Within DFT-r2SCAN, Nb4Pd [C2/m] is found to have a cell length a of 13.40 Å, a b-axis lattice constant of 4.707 Å, a length of lattice vector c of 2.757 Å, a ρ of 9.191 g/cm^3, a mean nearest-neighbour distance of 2.743 Å and a conventional-cell β of 96.83 °.
Al2PBi [I-42d] (ε_[001] = -1.5%, uniaxial) was studied in DFT-r2SCAN, where its cell length a equals 5.942 Å, its length of lattice vector c equals 11.50 Å, its ρ equals 4.809 g/cm^3, its mean nearest-neighbour distance equals 2.475 Å, its min. Bi–1NN distance equals 2.718 Å and its distance from Bi to its farthest first-shell neighbor equals 2.718 Å.
In the lab, HfCuSn (P63mc) shows a = 4.437, c = 6.387 Å (polycrystal, powder X-ray diffraction). HfCuSn [P6_3mc] was studied in DFT-r2SCAN, where its cell length a equals 4.446 Å, its length of lattice vector c equals 6.433 Å, its ρ equals 10.88 g/cm^3 and its mean nearest-neighbour distance equals 2.681 Å.
Within DFT-r2SCAN, Ga2Al2PAs3 [Pmm2] is found to have a cell length a of 3.976 Å, a b-axis lattice constant of 7.953 Å, a length of lattice vector c of 5.615 Å, a ρ of 4.201 g/cm^3 and a mean nearest-neighbour distance of 2.414 Å.
TaVPt6 [Cmmm] (+1.6% biaxial strain in the (001) plane) was studied in DFT-r2SCAN, where its cell length a equals 5.610 Å, its b-axis lattice constant equals 8.102 Å, its length of lattice vector c equals 5.465 Å, its ρ equals 18.75 g/cm^3, its mean nearest-neighbour distance equals 2.723 Å and its min. Pt–1NN distance equals 2.714 Å.
Within DFT-r2SCAN, InGa5NPSb4 [Pmm2] is found to have a cell length a of 4.139 Å, a b-axis lattice constant of 12.33 Å, a length of lattice vector c of 5.781 Å, a ρ of 5.604 g/cm^3 and a mean nearest-neighbour distance of 2.344 Å.
When Al2Se3 (defect wurtzite, P63mc) is measured, the density is 3.91 g/cm³. dialuminum triselenide (Al2Se3) [Cm] was studied in r2SCAN+D3(BJ), where its cell length a equals 6.486 Å, its b-axis lattice constant equals 3.746 Å, its length of lattice vector c equals 9.402 Å, its ρ equals 4.230 g/cm^3, its mean nearest-neighbour distance equals 2.408 Å and its average Se nearest-neighbor distance equals 2.410 Å.
Within DFT-r2SCAN, CdB2GeO6 [R-3] is found to have a cell length a of 4.696 Å, a length of lattice vector c of 15.23 Å, a ρ of 5.185 g/cm^3 and a mean nearest-neighbour distance of 1.521 Å.
Within DFT-r2SCAN, TiGeO4 [I-4m2] is found to have a cell length a of 3.702 Å, a length of lattice vector c of 9.611 Å, a ρ of 4.652 g/cm^3, a mean nearest-neighbour distance of 1.894 Å, a min. Ti–1NN distance of 1.922 Å and a distance from Ti to its farthest first-shell neighbor of 2.008 Å.
Within DFT-r2SCAN, Hg2Cd2Se3Te [Pm] (+0.75% (100) biaxial strain) is found to have a cell length a of 7.187 Å, a b-axis lattice constant of 4.460 Å, a length of lattice vector c of 7.740 Å, a ρ of 6.629 g/cm^3, a mean nearest-neighbour distance of 2.689 Å and a min. Se–1NN distance of 2.644 Å.
Ag3BiSe4 [C2/m] was studied in DFT-PBEsol, where its cell length a equals 10.95 Å, its b-axis lattice constant equals 7.879 Å, its length of lattice vector c equals 4.119 Å, its ρ equals 7.932 g/cm^3, its mean nearest-neighbour distance equals 2.659 Å and its conventional-cell β equals 90.49 °.
Sc2InN3 [C2/m] was studied in DFT-PBEsol, where its cell length a equals 10.61 Å, its b-axis lattice constant equals 3.207 Å, its length of lattice vector c equals 9.102 Å, its ρ equals 5.872 g/cm^3, its mean nearest-neighbour distance equals 2.219 Å and its conventional-cell β equals 115.7 °.